HSE06 hybrid DFT gives the neutral point defect V_Ti in Cu2SbTi (P4/mmm) (32 atoms per supercell) a density of states within about 0.4 eV of the Fermi level of 0.359 states/eV per atom. HSE06 hybrid DFT predicts that Au5CuBi4 (I4) has a density of states within about 0.2 eV of the Fermi level of 0.386 states/eV per atom. PET-OMat-S+D3(BJ) (machine-learned potential) gives barium zincate (P3121) a volume of 17 Å³/atom. In the lab, it shows a volume of 16.84 Å³/atom (diffraction). PET-OMat-S (machine-learned potential) predicts that S5SeZn6 (1 0 0) (C2) (11.5 Å thick) has a surface energy of 0.4 J/m2. MACE-MPA-0 (machine-learned potential) gives CoCu3 (P-6m2) a volume of 12 Å³/atom. DFT-LDA gives AgAlAu2 (P4/mmm) (remark: doubtful: it includes the strain energy of another functional's geometry) a formation energy of -0.3 eV/atom. HSE06 hybrid DFT gives the neutral point defect Ru_Ti (site 1 of 3) in AlC4RuTi6 (P-6m2) (48 atoms per supercell) a density of states within about 0.4 eV of the Fermi level of 0.312 states/eV per atom. N12 gives a sheet of Bi2Sb3GaTe9 (Cm) (2 layers) (remark: doubtful) an electron affinity of 4.4 eV.